First-principles data

orthorhombic Mo<sub>3</sub>GeSi<sub>5</sub> [No. 42], Sb<sub>Si</sub> center (next to 3 Ge, 5 Mo and 2 Si), site fraction 1/15; GGA-PBEsol; density of states within about 0.4 eV of the Fermi energy 0.184 states/eV per atom
Pd4Se4Te3S [P1]; PET-OMAD-S (machine-learned potential); mean atomic volume 21 Å^3/atom
orthorhombic Sn<sub>3</sub>SiGe<sub>2</sub>C<sub>2</sub> [No. 35]; PET-OMat-S (machine-learned potential); mean atomic volume 20 Å^3/atom
orthorhombic Al<sub>5</sub>P<sub>4</sub>As [No. 44]; HSE06@PBE; calculated minimum vertical band gap 2.134 eV
C54 TiSi<sub>2</sub>, (001) face, 6.4 Å thin film; GGA-PBEsol; electron work function 3.8 eV; vs experimental value: TiSi2 (Fddd): work function = 3.95 eV
tetragonal Na<sub>2</sub>Au [No. 140], (100) face, 14.8 Å thin film; PET-MAD-S 1.6 (machine-learned potential); surface energy 0.4 J/m^2
orthorhombic perovskite BaTiO<sub>3</sub>; GGA-PBE; lattice constant a 3.982 Å; cell parameter along the b axis 5.808 Å; c 5.860 Å; vs experimental value: a = 3.99, b = 5.669, c = 5.682 Å (diffraction, on the paper's own axes)
alpha-PbO2-type GeO<sub>2</sub>, (001) face, 9.7 Å thin film; r²SCAN+D3(BJ); ionisation energy 7.9 eV
monoclinic Mo<sub>2</sub>S<sub>3</sub>Se [No. 6]; rev-vdW-DF2; mean atomic volume 18 Å^3/atom
trigonal HgSiN<sub>2</sub> [No. 156], (11-20) face, 7.8 Å thin film; DFT-LDA (remark: doubtful: the cells may differ in a second way, such as a distortion that only some of them made, so their differences needn't come from the stated change); ionisation energy 5.6 eV
monoclinic Ga<sub>3</sub>Al<sub>5</sub>As<sub>8</sub> [No. 8]; GGA-PBE; mean atomic volume 24 Å^3/atom
orthorhombic Sc<sub>3</sub>BiO<sub>4</sub>Se<sub>2</sub> [No. 38]; DFT-LDA; directional harmonic mean hole mass ⟨1/m<sub>h</sub>*⟩⁻¹ 0.614 m_0
beta-PbO [Pbcm], sheet, 2 layers; rev-vdW-DF2; E<sub>vac</sub> − E<sub>CBM</sub> 2.5 eV
ScBiGa2O6 [R3]; GGA-PBEsol; directional harmonic mean hole mass ⟨1/m<sub>h</sub>*⟩⁻¹ 1.935 m_0; Hill-averaged shear modulus G<sub>H</sub> 65.51 GPa; Hill-averaged Young's modulus 172.1 GPa; C11 286.8 GPa; C12 148.5 GPa; C13 87.24 GPa
LaIrSi3 [I4mm], (100) surface, 8.6 Å film; r²SCAN; electron work function 4.1 eV
Hf3Zr3Pd2Si8 [Pm]; r²SCAN; density of states within about 0.4 eV of the Fermi energy 0.361 states/eV per atom
TaW, (010) film, about 9 Å thick ({110} on the underlying cubic axes), with Mo for the outermost Ta; GGA-PBE; electron work function 4.6 eV
HfNI, Se<sub>I</sub> center in a sheet, site fraction 1/8; GGA-PBE; lattice constant a 3.683 Å; thickness t measured between outermost atomic centres 7.110 Å; average distance from the impurity site to the 12 nearest atoms 3.345 Å; per-atom area change ΔA/A<sub>0</sub> -1.749 %
rhombohedral Sn<sub>3</sub>SiO<sub>8</sub> [No. 148]; GGA-PBEsol; mean atomic volume 10 Å^3/atom
rhombohedral Al<sub>2</sub>PAs [No. 160], Ge<sub>P</sub> center, biaxial ε<sub>∥</sub> = +1.2% in (0001) ({111} in cubic indices), 1/7 substitution; HSE (remark: doubtful); total magnetization of the cell 1 Bohr magnetons
TiN, neutral V<sub>Ti</sub> center, Ti-rich environment, 32 atoms per supercell; PET-MAD-S 1.6 (machine-learned potential); defect formation enthalpy ΔH<sub>f</sub> 3.3 eV
InGaPSb [R3m], neutral Ga vacancy, 28-atom cell, from the pure elements; PET-OMAD-S (machine-learned potential); defect formation enthalpy ΔH<sub>f</sub> 0.3 eV
monoclinic Ga<sub>7</sub>AlN<sub>2</sub>P<sub>6</sub> [No. 8], Si<sub>N</sub> center (next to 3 Al and 1 Ga), site fraction 1/6; GGA-PBE; lattice constant a 6.514 Å; cell parameter along the b axis 3.761 Å; c 24.66 Å; average distance from the impurity site to the 4 nearest atoms 2.516 Å; lattice volume change on a per-atom basis 2.271 %
orthorhombic RuWO<sub>5</sub> [No. 51], Nb<sub>W</sub> center, site fraction 1/4; PET-MAD-S 1.6 (machine-learned potential); substitution energy E<sub>sub</sub> -1.7 eV
AlSb; GGA-PBE; Hill-averaged shear modulus G<sub>H</sub> 29.78 GPa; Hill-averaged Young's modulus 74.42 GPa; C11 77.87 GPa; C12 35.38 GPa; C44 37.33 GPa; Poisson's ratio from the Hill-averaged bulk and shear moduli 0.250; vs experimental value: shear modulus = 31.1 GPa (zincblende, isotropic polycrystal average), Young's modulus = 83 GPa (polycrystal, 298 K), C11 = 89.4 GPa (300 K), C12 = 44.27 GPa (single crystal, 300 K), C44 = 40.7 GPa (cubic), Poisson's ratio = 0.33 (zincblende)
Ga3PAs2 [Imm2]; DFT-LDA; mean atomic volume 21 Å^3/atom
graphite (C) [P63/mmc], sheet, 4 layers; DFT-LDA; electron work function 4.5 eV; vs experimental value: C (graphene, P63/mmc): work function = 4.39 eV (monolayer, threshold X-PEEM)
rhombohedral RbKH<sub>2</sub> [No. 166], (11-20) face, 8.3 Å thin film; GGA-PBE; E<sub>vac</sub> − E<sub>CBM</sub> 1.0 eV
GeSe, Cu<sub>Ge</sub> center in a sheet, site fraction 1/16; revPBE (remark: doubtful: it includes the strain energy of another functional's geometry); substitution energy E<sub>sub</sub> 0.9 eV
orthorhombic Zn<sub>3</sub>S<sub>2</sub>Se [No. 44]; GGA-PBEsol; calculated E<sub>g</sub> 2.2 eV
monoclinic Ba<sub>2</sub>Sn<sub>2</sub>HfZr<sub>3</sub>O<sub>12</sub> [No. 8]; GGA-PBE; mixing energy relative to BaSnZr<sub>2</sub>O<sub>6</sub> and BaSnHf<sub>2</sub>O<sub>6</sub> in the Pmm2 structure 0.187 meV per atom
orthorhombic MoCo<sub>2</sub>B<sub>4</sub> [No. 71], (001) face, 6.2 Å thin film; r²SCAN; density of states within about 0.2 eV of the Fermi energy 0.580 states/eV per atom